Compound & Space group & System & expt. & Theory & Remark & Atomic volume [Å3/atom] \\
\hline
MgPt$_2$Ni & P4/mmm, #123 & spins alternating (100) planes & - & PBEsol & - & 13.9 \\
La$_6$In$_2$GaGe & F222, #22 & - & - & HSE12 & - & 30.3 \\
SnIn4S7 & P-3m1 & - & - & rev-vdW-DF2 & - & 22.8 \\
InTaO4 & Cmcm & -0.8% biaxial strain in the (001) plane & unstrained InTaO4 (P2/c): volume 11.98 Å³/atom (diffraction) & PET-OMAD-S (machine-learned potential) & - & 14.7 \\
PtCuGaCd & F-43m, #216 & - & - & r²SCAN & - & 15.4 \\
Cd$_3$Zn$_5$S$_6$Te$_2$ & P3m1, #156 & +1.6% biaxial strain in the (0001) plane & - & PBEsol & - & 23.8 \\
HgB$_2$GeO$_6$ & R-3, #148 & - & - & r²SCAN & - & 10.1 \\
Mg$_3$La$_3$Pt$_2$Ni & P-62m, #189 & - & - & r²SCAN & - & 23.1 \\
Mo$_5$Ga$_2$C$_3$ & R-3m, #166 & - & - & r²SCAN & - & 12.7 \\
Hf2Ti2BiSb & I4mm & - & - & r2SCAN-L & - & 20.8 \\
Bi2GeN2O2 & P-3m1 & - & - & PBEsol & - & 17.1 \\
Mg$_3$Cd$_2$ZnTe$_6$ & P-4m2, #115 & +0.5% uniaxial strain along [001] & - & PBEsol & - & 32.6 \\
Ga$_2$AlP$_3$ & Cm, #8 & at 4 GPa & - & CHGNet 0.3.0 (machine-learned potential) & - & 19.9 \\
α-tetrathiafulvalene (C$_6$H$_4$S$_4$) & P2$_1$/c, #14 & +1% biaxial strain in the (001) plane & unstrained C6H4S4 (P21/c): volume 13.85 Å³/atom (98 K, diffraction) & rVV10 & - & 13.7 \\
KTlInTiCl$_6$ & R3, #146 & - & - & MACE-MPA-0 (machine-learned potential) & - & 31.0 \\
MoAg & Pmma, #51 & - & - & r²SCAN & - & 16.2 \\
Ti$_3$HfCN$_3$ & P4/mmm, #123 & - & - & r²SCAN & - & 10.3 \\
Y$_2$Mn$_3$NiSi$_4$ & P-4m2, #115 & - & - & SevenNet-l3i5 (machine-learned potential) & - & 15.6 \\
Ba$_2$RuFeO$_6$ & I4/mmm, #139 & - & - & PBEsol & doubtful & 12.5 \\
MnAgCuAl & F-43m, #216 & +2% biaxial strain in the (001) plane & - & r²SCAN & - & 14.8 \\
CoNi$_5$Si$_6$ & Pmm2, #25 & - & - & GFN1-xTB (tight binding) & doubtful: it relaxed to a cell whose proportions differ from the given one's by over 8% & 12.9 \\
Y$_3$ScIn$_4$O$_{12}$ & Pm, #6 & - & - & PBEsol & - & 12.6 \\
Zr$_2$NiSi$_2$ & Immm, #71 & - & - & PBEsol & - & 15.6 \\
Ga3AlSe2S2 & P3m1 & +2.4% uniaxial strain along [1-100] & - & r2SCAN+D3(BJ) & - & 23.2 \\